- ZrTa2Te6 [#162]: r²SCAN+D4 cell volume per atom 28.7 Å^3/atom
- Gd2Zr2N3 [#12]: r2SCAN site magnetic moment (max.) 6.96 μ_B, saturation magnetisation μ_0M_s 0.00 T, Fermi-level spin polarization magnitude 0.0 %, energy gain of the FM state over the most stable alternative spin configuration -32 meV per magnetic atom
- BeNi2O5 [#156]: r²SCAN+rVV10 ΔEf -1.41 eV per atom
- Sc3Mn2Si3 [#63], double counting: fixed, kelvin: 600: PBEsol+DMFT at 600 K with a fixed double counting magnetic-ion share of the DMFT DOS at the gap edge where that share is smaller (0 if gapless or if a wide band sets the gap) 0.0 %
- CuSiB6 [#60]: HSEsol cell volume per atom 8.7 Å^3/atom
- LiGaVO4 [#5]: r2SCAN ΔEf -2.34 eV per atom
- CeRu3Si2 [#191]: r2SCAN density ρ 8.56 g/cm3, E_compound − E_competing phases 96 meV/atom, atomization energy per atom 6.06 eV per atom, total density of states (TDOS) at EF 0.78 per eV per atom
- CsScS2 [I-42d]: r²SCAN+rVV10 ΔEf -1.88 eV per atom
- TiRhAs [#216]: r2SCAN density ρ 7.47 g/cm3, E_compound − E_competing phases -119 meV/atom, atomization energy per atom 5.34 eV per atom
- SrCa2Tl [I-4]: r²SCAN+rVV10 density ρ 4.12 g/cm3, atomization energy per atom 2.49 eV per atom
- Tl2HgSnTe4 [#121]: PBE density ρ 7.45 g/cm3, E_compound − E_competing phases 6 meV/atom, atomization energy per atom 2.36 eV per atom
- NpOs2 [Fd-3m]: PBE site magnetic moment (max.) 3.07 μ_B, saturation magnetisation μ_0M_s 0.00 T, Fermi-level spin polarization magnitude 0.0 %, energy gain of the FM state over the most stable alternative spin configuration -10 meV per magnetic atom; vs experiment: ordered moment 0.4 μB (polycrystal, for Np, Mössbauer hyperfine field), saturation moment per atom 0.1467 μB (bulk magnetization)
- KV(SO4)2 [#148]: r²SCAN+U fit to orders width of the magnon spectrum from mapping the energies of magnetic orders onto a spin model 2 meV, Curie-Weiss temperature from energy mapping 4 K
- LiCaAlF6 [#149]: HSE06 theoretical bandgap energy 10.09 eV; vs experiment: LiCaAlF6 (P-31c): optical gap 10.7 eV (optical absorption edge)
- EuClF [#129]: r²SCAN+rVV10 density ρ 6.01 g/cm3, E_compound − E_competing phases -59 meV/atom, atomization energy per atom 5.11 eV per atom
- SrHfV2O8 [#12]: GW (G0W0@r²SCAN) theoretical bandgap energy 5.32 eV
- Ag3Au2In5Se10 [#5]: r²SCAN+rVV10 net magnetic moment μ 0.00 μB per atom
- K2CuMnFeS4 [#93]: r2SCAN cell volume per atom 21.6 Å^3/atom
- Hf5NiAu4 [#85]: PBE cell volume per atom 19.1 Å^3/atom
- BaLa2O4 [#122]: r²SCAN+rVV10 density ρ 6.97 g/cm3, E_compound − E_competing phases 93 meV/atom, atomization energy per atom 6.55 eV per atom
- FeCl [#216], double counting: following, kelvin: 600: PBEsol+DMFT at 600 K proportion of states on the magnetic ions at that gap's poorer edge 0.0 %
- SnICl [#62]: HSE06 theoretical bandgap energy 3.23 eV
- Li3TaO4 [#13]: r2SCAN theoretical smallest valence-to-conduction band separation at the same k-point 5.09 eV; vs experiment: Li3TaO4 (alloy, Fm-3m): smallest direct gap 4.95 eV (diffuse reflectance)
- Zn2Ni3GaO8 [C2/m]: r2SCAN site magnetic moment (max.) 1.15 μ_B, saturation magnetisation μ_0M_s 0.25 T, Fermi-level spin polarization magnitude 100 %, energy gain of the FM state over the most stable alternative spin configuration 8 meV per magnetic atom
- Ba3NiFe2O9 [P63/mmc]: r2SCAN ΔEf -2.15 eV per atom
- BaPd2As2 [P4/nmm]: r2SCAN density ρ 7.85 g/cm3, E_compound − E_competing phases 16 meV/atom, atomization energy per atom 4.03 eV per atom, total density of states (TDOS) at EF 0.56 per eV per atom
- Ba2TaO3N [#63]: r2SCAN net magnetic moment μ 0.00 μB per atom
- VMoO5 [P4/n]: HSE06+D3 cell volume per atom 13.0 Å^3/atom; vs experiment: volume 13.30 Å³/atom (diffraction)
- Li2VF6 [#136], metal: Li: r²SCAN+U onset voltage of reduction relative to lithium 3.68 V, Li capacity of the first reduction step 150 mAh/g, oxidation potential vs. Li metal 4.76 V, Li capacity of the first oxidation step 150 mAh/g
- LuFe2Co2 [I4/mmm]: PBE density ρ 9.15 g/cm3, E_compound − E_competing phases 89 meV/atom, atomization energy per atom 4.89 eV per atom, total density of states (TDOS) at EF 0.71 per eV per atom
- La2Co3 [#164]: PBE theoretical bandgap energy 0.00 eV
- Co3Fe9O16 [#3]: r²SCAN+U site magnetic moment (max.) 3.95 μ_B, saturation magnetisation μ_0M_s 0.51 T, energy gain of the FM state over the most stable alternative spin configuration -204 meV per magnetic atom